Calculated properties

DFT-PBEsol predicts that rock-salt hafnium monocarbide (-0.5% biaxial strain in the (110) plane) has a total EPC strength λ of 0.176 and an electronic mean free path at T = 300 K of 24.64 nm.
DFT-PBEsol gives Al (Fm-3m) (at 3 GPa) a total EPC strength λ of 0.367 and an electronic mean free path at T = 300 K of 25.99 nm. Experimentally, Al (Fm-3m) at ambient pressure has an electron–phonon coupling constant of 0.38 (by McMillan's formula, inverted McMillan formula from Tc and the Debye temperature).
DFT-PBEsol predicts that B2 RuAl (Pm-3m) (at 2.5 GPa) has a total EPC strength λ of 0.363 and an electronic mean free path at T = 300 K of 9.087 nm.
DFT-r2SCAN predicts that molybdenum (at 5 GPa) has a total EPC strength λ of 0.413 and an electronic mean free path at T = 300 K of 13.75 nm. As measured, Mo (bcc, Im-3m) has an electron–phonon coupling constant of 0.41 (by McMillan's formula, Coulomb pseudopotential taken as 0.13).
DFT-r2SCAN gives BaLi5 (P6/mmm) (remark: doubtful) a total EPC strength λ of 0.397.
DFT-PBEsol predicts that B20 PtAl (P213) (at 1.5 GPa) has a total EPC strength λ of 0.160 and an electronic mean free path at T = 300 K of 18.23 nm.
DFT-r2SCAN gives AuIn2 (Fm-3m) (at 2 GPa) a total EPC strength λ of 0.371 and an electronic mean free path at T = 300 K of 17.09 nm.
DFT-r2SCAN gives AlB2-type ZrB2 (P6/mmm) (+1% biaxial strain in the (10-10) plane) a total EPC strength λ of 0.131 and an electronic mean free path at T = 300 K of 44.34 nm.
DFT-r2SCAN predicts that TaHfSi (Ima2, no. 46) has a total EPC strength λ of 0.372 and an electronic mean free path at T = 300 K of 5.305 nm.
DFT-r2SCAN predicts that fluorite-type cobalt disilicide (at 20 GPa) has a total EPC strength λ of 0.339 and an electronic mean free path at T = 300 K of 13.77 nm.
DFT-PBEsol predicts that NbZrC2 (Pmmn, no. 59) (2 + 2 superlattice) has a total EPC strength λ of 0.658 and an electronic mean free path at T = 300 K of 4.891 nm.
DFT-r2SCAN predicts that rock-salt ZrC (Fm-3m) has a total EPC strength λ of 0.194 and an electronic mean free path at T = 300 K of 20.97 nm.
DFT-PBEsol gives CaCd (Pm-3m) (on the lattice of SrCd) a total EPC strength λ of 0.479 and an electronic mean free path at T = 300 K of 7.237 nm.
DFT-PBEsol predicts that Zr (Fm-3m) has a total EPC strength λ of 1.283 and an electronic mean free path at T = 300 K of 1.962 nm. As measured, Zr (hcp, P63/mmc) has an electron–phonon coupling constant of 0.41 (by McMillan's formula, Coulomb pseudopotential taken as 0.13).
DFT-r2SCAN gives CsCl-type CuSc a total EPC strength λ of 0.464 and an electronic mean free path at T = 300 K of 4.399 nm.
DFT-PBEsol gives fcc calcium (+1.5% shear strain between [001] and [110]) (remark: doubtful) a total EPC strength λ of 0.144.
DFT-r2SCAN gives NaCl-type yttrium monosulfide a total EPC strength λ of 0.752 and an electronic mean free path at T = 300 K of 4.025 nm.
DFT-PBEsol gives hcp Zn (P63/mmc) (+1.5% biaxial strain in the (11-20) plane) a total EPC strength λ of 0.568 and an electronic mean free path at T = 300 K of 13.11 nm. In experiments on unstrained Zn (hcp, P63/mmc), the electron–phonon coupling constant is 0.38.
DFT-r2SCAN gives B2 TiRu (Pm-3m) (at 1.5 GPa) a total EPC strength λ of 0.129 and an electronic mean free path at T = 300 K of 37.40 nm.
DFT-PBEsol predicts that TaNb (Pm-3m) has a total EPC strength λ of 1.093 and an electronic mean free path at T = 300 K of 3.207 nm. As measured, TaNb (alloy, Im-3m) has an electron–phonon coupling constant of 0.708 (by McMillan's formula).
DFT-r2SCAN gives IrNb3 (Pm-3n, no. 223) (on the lattice of Nb3Au) a total EPC strength λ of 0.406 and an electronic mean free path at T = 300 K of 6.033 nm.
DFT-r2SCAN predicts that B2 rhodium aluminide has a total EPC strength λ of 0.116 and an electronic mean free path at T = 300 K of 59.87 nm.
DFT-r2SCAN gives palladium a total EPC strength λ of 0.392 and an electronic mean free path at T = 300 K of 7.819 nm.
DFT-r2SCAN predicts that C15 ZrZn2 (Fd-3m) (remark: doubtful: the k-mesh, or the interpolation on it, may be too coarse) has a total EPC strength λ of 0.959.
DFT-PBEsol gives rock-salt scandium arsenide (Fm-3m, no. 225) a total EPC strength λ of 0.120 and an electronic mean free path at T = 300 K of 27.46 nm.
DFT-PBEsol predicts that Mo2Zr (Fd-3m, no. 227) (on the lattice of ZrZn2) has a total EPC strength λ of 0.297 and an electronic mean free path at T = 300 K of 10.31 nm.
DFT-PBEsol gives NiAs-type vanadium phosphide (remark: doubtful) a total EPC strength λ of 0.387.
DFT-PBEsol predicts that indium (I4/mmm, no. 139) (+1% biaxial strain in the (110) plane) has a total EPC strength λ of 0.901 and an electronic mean free path at T = 300 K of 9.753 nm. Measurements on unstrained In (I4/mmm) find an electron–phonon coupling constant of 0.81.
DFT-PBEsol gives MgAu (Pm-3m) (on the lattice of MgPd) a total EPC strength λ of 0.267 and an electronic mean free path at T = 300 K of 24.78 nm.
DFT-PBEsol predicts that AlB2-type tantalum diboride (-3.6% uniaxial strain along [11-20], other dimensions held) has a total EPC strength λ of 0.782 and an electronic mean free path at T = 300 K of 7.468 nm.
DFT-r2SCAN gives bcc rubidium a total EPC strength λ of 0.097 and an electronic mean free path at T = 300 K of 53.75 nm.
DFT-PBEsol predicts that SnCa (Cmcm, no. 63) has a total EPC strength λ of 0.401 and an electronic mean free path at T = 300 K of 7.728 nm.